formula  symmetry  case  theory  result  observed
CdClI  P21/m  -  HSE12  calculated E_g (direct) 3.868 eV  -
CuHfZr  P4/mmm, No. 123  -  EV93  density of states within about 0.2 eV of the Fermi energy 0.542 states/eV per atom  -
Cd2SeTe  P3m1  -  r2SCAN50  calculated E_g (direct) 3.275 eV  -
Pd₅Pt₂Fe₂Mn  P4/mmm, No. 123  in the MnFe₂Pt₂Ni₅ lattice  r2SCAN meta-GGA  magnetic moment 1.18 μB/atom  -
ordered Ge₀.₃₇₅Sn₀.₃₇₅Si₀.₂₅  Cm, No. 8  +1.5% isotropic strain within the (001) plane  HSE06 hybrid DFT  calculated E_g (direct) 0.671 eV; total energy per atom referenced to zero strain 4.024 meV atom⁻¹; average of the two in-plane principal stresses (tension taken as positive) 1.685 GPa  -
CuIrSc₂  Fm3̄m, No. 225  -  PET-OMAD-S (machine-learned potential)  polycrystalline longitudinal sound velocity 4.689 km s⁻¹; v_t (polycrystal) 2.340 km s⁻¹; θ_D from the mean sound velocity 308.2 K  -
mu-phase Ni₆Ta₇  -  -  HSE12s  density of states within about 0.4 eV of the Fermi energy 0.651 states/eV per atom  -
C₁₆H₈N₂  P1̄, No. 2  -  HSE06+D3  lattice parameter a 3.872 Å; length of lattice vector b 8.372 Å; cell length c 9.068 Å; density 1.385 g cm⁻³; nearest-neighbor distance averaged over all atoms 1.168 Å; shortest N–neighbor distance in the first coordination shell 1.157 Å  a = 3.798, b = 8.391, c = 9.099 Å (103 K, X-ray diffraction, on the paper's own axes)
C₇H₅P  Pc, No. 7  P = 1.5 GPa  r2SCAN+rVV10  calculated energy band gap 2.76 eV  -
Si  Ia3̄, No. 206  uniaxial strain ε = +2.4% along [001]  r2SCAN meta-GGA  total energy per atom referenced to zero strain 5.844 meV atom⁻¹; uniaxial stress (tension positive) 4.293 GPa  -
FeRu4In5  P4/mmm  -  MACE-MPA-0 (machine-learned potential)  V/N 17.0 A^3/atom  -
AlMn₂TaB₄  Pmmm, No. 47  -  GGA-PBEsol  V/N 9.2 A^3/atom  -